Computed values

LaMnPS (P4/nmm), 8 GPa / DFT (LDA) / net moment: 0.38 μB per atom
cubic perovskite BaRuO3 (Pm-3m) / HSEsol / net moment: 0.40 μB per atom [measured: saturation moment per atom 0.16 μB (3C cubic perovskite)]
TiHf2NbO8 (Cmm2) / DFT-PBEsol / net moment: 0.08 μB per atom
TaMnMoP3 (R3) / DFT-PBE / net moment: 0.13 μB per atom
Ruddlesden–Popper potassium tetrafluoronickelate, +2.4% (001) biaxial strain / vdW-DF-cx / net moment: 0.29 μB per atom
GdGaAl2O6 (Cm), on the lattice of InGaAl2O6 / DFT-PBEsol / net moment: 0.70 μB per atom
body-centered cubic cobalt metal / DFT-PBE / net moment: 1.79 μB per atom [measured: saturation moment per atom 1.41 μB (bcc)]
TaMn3Zn4 (Cmmm) / DFT-PBEsol / net moment: 0.97 μB per atom
BaV6O16 (Amm2) / DFT-r2SCAN / net moment: 0.00 μB per atom
Co3Pd2Ni2 (R3m) / DFT-PBEsol / net moment: 1.03 μB per atom
Fe2Ni (I4/mmm) / DFT-PBE / net moment: 1.90 μB per atom
CuSO4 (I-4) / DFT-PBE / net moment: 0.17 μB per atom
L12 Fe3Pt / revPBE / net moment: 2.17 μB per atom [measured: saturation moment per atom 2.2 μB (Cu3Au (L1_2) type, ordered, extrapolated to 0 K, magnetization)]
NiFe (C2/m) / vdW-DF-C09 / net moment: 1.63 μB per atom [measured: NiFe (alloy, Fm-3m): saturation moment per atom 1.64 μB (magnetic induction)]
chromium diselenide, freestanding sheet, uniaxial strain of +1% in the sheet plane, transverse to the shortest primitive vector / LDA (VWN) / net moment: 0.71 μB per atom
FePO3 (C2/m) / rev-vdW-DF2 (remark: not the ground state) / net moment: 0.00 μB per atom
MnPdPtCo (P4mm) / DFT (LDA) / net moment: 1.37 μB per atom
CrZr4NbN6 (P-3m1) / optB86b-vdW / net moment: 0.15 μB per atom
B1 gadolinium mononitride, +1% (110) biaxial strain / DFT-HSE06 / net moment: 3.50 μB per atom [measured: unstrained GdN (Fm-3m): saturation moment per atom 3.3 μB (0 K)]
ordered FeAs0.5Sb0.5 (Amm2), +2% (001) biaxial strain / DFT-PBEsol / net moment: 0.56 μB per atom
CoNi2Cu2 (R-3m) / WC / net moment: 0.54 μB per atom
O3-NaVO2, -1.5% (001) biaxial strain / DFT-PBE (remark: not the ground state) / net moment: 0.50 μB per atom
Sn2FeTaO6 (P4/mmm) / DFT-HSE06 (remark: not the ground state) / net moment: 0.50 μB per atom
molysite (iron(III) chloride) (R-3) / LDA+U / net moment: 0.00 μB per atom
Co3Cu (I4/mmm) / AM05 / net moment: 1.23 μB per atom
AuMnSb (I-4m2) / SCAN / net moment: 0.00 μB per atom
CrMnP2S6 (C2), (001) plane strained biaxially by +1.5%, remaining dimensions unchanged / rev-vdW-DF2 / net moment: 0.70 μB per atom
MgNiO2 (C2/m) / DFT-PBEsol (remark: not the ground state) / net moment: 0.00 μB per atom
manganese(II) selenide (P63/mmc) / DFT-PBEsol (remark: not the ground state) / net moment: 1.93 μB per atom
CrMnBi2 (Pnnm) / DFT-PBEsol / net moment: 1.53 μB per atom
K3Co2O4 (Cmcm) / PBE+U / net moment: 0.33 μB per atom
TiWCo4 (F-43m) / DFT-PBEsol / net moment: 0.28 μB per atom